DFT results

zinc-blende aluminum phosphide (space group #216), keeping the GaP lattice by DFT-PBEsol => bulk modulus K 93 GPa; vs lab value: unstrained AlP (F-43m): bulk modulus 95 GPa
rock-salt hafnium nitride (space group #225) by DFT (LDA) => bulk modulus K 310 GPa; vs lab value: bulk modulus 306 GPa (rock salt)
LiRhAl2 (space group Fm-3m) by DFT-PBEsol => bulk modulus K 127 GPa
Hf2GeSiO8 (space group Pm) by MACE-MPA-0 (machine-learned potential) => bulk modulus K 210 GPa
Cs2TiF6 (space group P-3m1) by DFT-PBE => bulk modulus K 18 GPa
monoclinic AlScY2N4 (space group #10) by DFT-PBEsol => bulk modulus K 189 GPa
cubic PtZrSi (space group #216) by DFT-PBE => bulk modulus K 155 GPa
orthorhombic Au2Se3 (gold(III) selenide) (space group #43) by MACE-MPA-0 (machine-learned potential) => bulk modulus K 32 GPa
antiperovskite AlCo3C by SevenNet-0 (machine-learned potential) => bulk modulus K 226 GPa
orthorhombic GaInPSb (space group #25) by DFT-PBE => bulk modulus K 50 GPa
trigonal AlGaInP3 (space group #156) by DFT (LDA) => bulk modulus K 82 GPa
monoclinic PdCoGeSi (space group #6) by PET-OMat-S (machine-learned potential) => bulk modulus K 153 GPa
Ir (iridium) by PW91 => bulk modulus K 347 GPa; vs lab value: bulk modulus 355 GPa (fcc)
trigonal Ga5In3P8 (space group #156) by PET-MAD-S 1.6 (machine-learned potential) => bulk modulus K 73 GPa
monoclinic ZnCdMg2Te4 (space group #6) by DFT-PBE => bulk modulus K 36 GPa
Ni2Ag3Cu11 (space group P3m1) by EAM (force field) => bulk modulus K 118 GPa
cubic MoNb (space group #221) by DFT (r2SCAN) => bulk modulus K 226 GPa
tetragonal Ru2MoTi (space group #123) by MACE-MPA-0 (machine-learned potential) => bulk modulus K 261 GPa
orthorhombic Pt2LaGeSi (space group #25) by PET-OMat-S (machine-learned potential) => bulk modulus K 129 GPa
theta-tantalum nitride (space group #187) by CHGNet 0.3.0 (machine-learned potential) => bulk modulus K 322 GPa; vs lab value: bulk modulus 351 GPa (powder, in situ high-pressure X-ray diffraction)
cubic Cu3As (tricopper arsenide) (space group #221) by DFT-PBE => bulk modulus K 122 GPa
rock-salt ZrN (space group Fm-3m) by AM05 => bulk modulus K 268 GPa; vs lab value: bulk modulus 248 GPa
monoclinic Ga2InAsSb2 (space group #8) by MACE-MPA-0+D3(BJ) (machine-learned potential) => bulk modulus K 51 GPa
cubic KSb2 (space group #227), keeping the KBi2 lattice by DFT (r2SCAN) => bulk modulus K 21 GPa
hexagonal Nb3Ta2P5 (space group #187) by PET-MAD-S 1.6 (machine-learned potential) => bulk modulus K 169 GPa
tetragonal Bi2ZnO6 (space group #136) by SevenNet-l3i5 (machine-learned potential) => bulk modulus K 112 GPa
cubic Sn5C3 (space group #215) by DFT-PBEsol => bulk modulus K 90 GPa
wurtzite magnesium telluride by PBEsol+D3 => bulk modulus K 39 GPa
tetragonal SnRuSr2O6 (space group #123) by SevenNet-0 (machine-learned potential) => bulk modulus K 143 GPa
monoclinic Al6Cu3Mn2Re (space group #12) by PET-OMat-S (machine-learned potential) => bulk modulus K 134 GPa
HfZrSnSiO8 (space group Pmmm) by MACE-MPA-0 (machine-learned potential) => bulk modulus K 208 GPa
monoclinic MoW3Si8 (space group #12) by PET-OMat-S (machine-learned potential) => bulk modulus K 212 GPa